Q: What does DFT-PBE give for Ti₂CrN₃ (space group C2/m)?
A: The magnetic moment is 0.32 μ_B/atom.

Q: What does DFT-PBEsol give for an ultrathin sheet of NbS₂ (space group P6₃mc) (1 layer)?
A: The electronic density of states near the Fermi level (within about 0.2 eV) is 0.598 states/eV per atom.

Task: estimate the DFT-PBE result for Cd₃ZnTe₂Se₂ (space group Cmm2).
Answer: lattice parameter a 8.886 Å, lattice parameter b 8.944 Å and lattice parameter c 6.285 Å

Task: estimate the WC result for a neutral Si interstitial in NiSi2 (space group Fm-3m) (24-atom cell).
Answer: electronic density of states near the Fermi level (within about 0.4 eV) 0.329 states/eV per atom

Task: estimate the DFT-PBE result for a neutral Zn monovacancy (VZn) in LaZnPO (space group P4/nmm) (under -2.4% of biaxial strain in the (001) plane (on the ordered crystal's own axes), 32-atom cell, from the pure elements) (remark: doubtful).
Answer: defect formation enthalpy ΔH_f 1.63 eV

Task: estimate the DFT-PBE result for CrW3 (space group Fm-3m).
Answer: Poisson's ratio (Hill) 0.295, longitudinal sound velocity v_l (polycrystalline) 5.318 km/s, transverse sound velocity v_t of the polycrystalline aggregate 2.866 km/s and θ_D^el 385.4 K

Q: What does vdW-DF-cx give for a neutral Co monovacancy (VCo) in shandite-type Co₃Sn₂S₂ (28-atom cell) (remark: doubtful: the moment doesn't fit the electron count, so bands are partly filled on this k-mesh)?
A: The net spin magnetic moment per cell is 0.842 μB and the max. atomic spin moment m_s is 0.140 μB.

Task: estimate the DFT-r2SCAN result for a neutral Nb-on-Ta antisite defect (NbTa) in K₃Ta₂NbO₉ (space group P4/mmm) (30-atom cell).
Answer: calculated widest band gap in the vicinity of the Fermi level 2.021 eV and calculated electronic gap between occupied and empty levels 2.021 eV

Task: estimate the DFT-PBEsol result for a neutral O monovacancy (VO) (next to 2 Sc) in Ba₂ScTaO₆ (space group P4/mmm) (30-atom cell) (remark: doubtful: the moment doesn't fit the electron count, so bands are partly filled on this k-mesh).
Answer: net spin magnetic moment per cell 1.035 μB and max. atomic spin moment m_s 0.081 μB

Q: What does PBE+D4 give for the (110) surface of Ag₂Cu₂Al (space group I4mm) (8.4 Å film) (remark: doubtful: it includes the strain energy of another functional's geometry)?
A: The specific surface energy is 1.57 J m⁻².

Task: estimate the PET-OMat-S+D3(BJ) (machine-learned potential) result for neutral Cu at an interstitial site (Cuᵢ) in Mo₂SSeTe₂ (space group P3m1) (24-atom cell, from the pure elements).
Answer: defect formation enthalpy ΔH_f 1.12 eV

In the lab, bulk Ni (Fm-3m) shows a band gap of 0 eV (a metal, no gap).
Task: estimate the DFT-PBE result for the (0001) surface of hcp Ni (space group P6₃/mmc) (4.0 Å film).
Answer: calculated E_g 0.00 eV

Q: What does PET-OMat-S (machine-learned potential) give for Na₃SbSe₂S₂ (space group Fmm2) (remark: doubtful: the cell and its end members may not have kept one structure)?
A: The energy relative to the composition-weighted average of Na₃SbS₄ and Na₃SbSe₄ in their I4̄3m forms is -3.019 meV per atom.

Q: What does DFT-PBEsol give for the (100) surface of La3Ni2B2N3 (space group I4/mmm) (5.6 Å film)?
A: The WF is 2.77 eV.

Task: estimate the HSE06@PBE result for a (110)-oriented film of MgO (about 10 Å thick).
Answer: valence band maximum below the vacuum level 5.98 eV

Task: estimate the DFT-PBEsol result for CaIrO₃ (space group Cmcm).
Answer: electronic density of states near the Fermi level (within about 0.4 eV) 0.503 states/eV per atom and spin polarisation in the vicinity of the Fermi level -5.25 %